Calculated properties

* HfSSe in P3m1: LDA bulk modulus 40 GPa
* Al7Ni in Cmmm: PW91 calculated band gap 0.00 eV
* ZrHfBa3O7 in I4mm: PBE volume 16.3 Å³/atom
* Ga2SeS in R3m: PET-OMat-S+D3(BJ) (machine-learned potential) (remark: without LO-TO splitting) top optical phonon 327 cm-1; vs experimental value: GaSe0.5S0.5 (alloy, layered hexagonal, P63/mmc): highest zone-centre phonon 340 cm⁻¹ (Raman spectroscopy)